Benchmark for Na3As (P63cm)

Formation energy
- expt.: -200 kJ/mol, or -0.53 eV/atom (formation enthalpy, powder, experimental enthalpy quoted from thermochemical tables)
- calculated, r2SCAN: -0.552 eV/atom
- calculated, HSEsol: -0.478 eV/atom
- calculated, HSE06: -0.477 eV/atom
- calculated, r2SCAN+rVV10: -0.545 eV/atom